Calculated properties

## HoMnO3 in P63cm
optB86b-vdW results
remark: 4f moments left out
Mn spin magnetic moment m$_s$: 3.04 μ_B
experiment: ordered moment = 3.5 μB (hexagonal YMnO3 type, for Mn, neutron diffraction)

## chromic sulfate in R$\bar{3}$
LAK results
cell length a: 8.148 Å
lattice parameter c: 22.133 Å
experiment: a = 8.124, c = 21.944 Å (diffraction)

## 1T-chromium ditelluride in P$\bar{3}$m1
vdW-DF3-opt2 results
heat of formation: -0.17 eV atom⁻¹

## P-phase sodium niobate
r²SCAN+D4 results
cell length a: 5.488 Å
unit-cell parameter b: 5.566 Å
lattice parameter c: 15.422 Å
experiment: a = 3.915 Å (perovskite, on the paper's own axes)